With SG4, we obtain for Fr4K2I3Cl3 [P-3m1] an electron band mass of 0.36 m_e.
With WC, we obtain for zinc-blende CdSe an electron band mass of 0.04 m_e. Experiment gives CdSe (F-43m) an electron mass of 0.119 m_e (film, doped, 10.5 nm, 4.2 K, cyclotron resonance).
With r2SCAN+SOC, we obtain for Ta4Pt4Al3In [P-43m] an electron band mass of 0.23 m_e.
With TM, we obtain for MgHg$_2$Te$_3$ [Cmc2$_1$] an electron band mass of 0.06 m_e.
Calculations on AgAlSeSO$_8$ [Cm] with DFT (LDA) yield an electron band mass of 0.58 m_e.
Calculations on Cs2NaAs [P63/mmc] with HSEsol yield an electron band mass of 0.16 m_e.
With DFT-r2SCAN, we obtain for YAgTeS [Cmm2] an electron band mass of 0.35 m_e.
With DFT-PBEsol, we obtain for Mg$_2$MnSe$_3$ [Imm2] (remark: not the ground state) an electron band mass of 1.78 m_e.
With HISS, we obtain for LiTlCl$_4$ [C2/m] an electron band mass of 0.57 m_e.
Calculations on CoTeMoO$_6$ [P2$_1$2$_1$2] with DFT-r2SCAN (remark: not the ground state; doubtful) yield an electron band mass of 1.87 m_e.
Calculations on BaYNO [Pca2$_1$] with mBEEF yield an electron band mass of 0.44 m_e.
Calculations on Zn8N4H3F [C222] with DFT-r2SCAN yield an electron band mass of 0.28 m_e.
Calculations on Cs$_2$GeBr$_3$Cl$_2$I [Cm] with AM05 yield an electron band mass of 0.42 m_e.
With DFT-HSE06, we obtain for Ca$_6$HfSe$_6$S$_2$ [I4/mmm] an electron band mass of 0.53 m_e.
With DFT-r2SCAN, we obtain for Zn$_2$GaNO$_2$ [Cmc2$_1$] an electron band mass of 0.18 m_e.
With MS1, we obtain for Ag2Cr2SiS6 [C2/m] (remark: not the ground state) an electron band mass of 0.54 m_e.
Calculations on CaMgC$_3$ [Pmn2$_1$] with DFT-r2SCAN yield an electron band mass of 0.57 m_e.
Calculations on a two-dimensional structure of Mo$_3$S$_2$Se$_4$ [Cm] (layer count 2) with rVV10 yield an electron band mass of 0.56 m_e.
With HSE06+D3, we obtain for Ca$_2$PbI$_6$ [P-31m] an electron band mass of 0.86 m_e.
Calculations on a two-dimensional structure of PH$_4$Br [P4/nmm] (1L) with TASK yield an electron band mass of 1.06 m_e.
Calculations on ordered Ru$_2$Si$_{1.5}$Ge$_{1.5}$ [C222] with GLLB-SC (remark: doubtful: the gap is so narrow that the bands may be inverted) yield an electron band mass of 1.31 m_e.
With TASK, we obtain for ScInS$_2$ [R-3m] an electron band mass of 0.86 m_e.
With DFT-r2SCAN, we obtain for Sr$_5$CaSSe$_3$Te$_2$ [Cm] (remark: doubtful) an electron band mass of 0.38 m_e.
Calculations on HfZr$_2$S$_3$Se$_3$ [R3] with HISS+SOC yield an electron band mass of 0.59 m_e.
With DFT-PBEsol, we obtain for Sr$_3$Bi$_2$ [R-3c] an electron band mass of 0.10 m_e.
Calculations on a two-dimensional structure of Bi$_2$PoSe$_2$ [R3m] (layer count 2) with TASK yield an electron band mass of 0.12 m_e.
Calculations on RbKLiAs [P2$_1$/m] with HLE16 yield an electron band mass of 0.29 m_e.
With MS-B86bl, we obtain for BaScAgS$_2$Se [Cmcm] an electron band mass of 0.94 m_e.
With MVS, we obtain for HfZr$_4$PtS$_{12}$ [C2/m] an electron band mass of 0.76 m_e.
With DFT-r2SCAN, we obtain for AlIn$_2$GaP$_3$Sb [Pm] an electron band mass of 0.13 m_e.
With rVV10, we obtain for Ge$_4$SeTe$_2$S [Cm] an electron band mass of 0.34 m_e.
Calculations on In$_2$AlGa$_3$Se$_6$ [Cm] with r2SCAN+D3(BJ) yield an electron band mass of 0.28 m_e.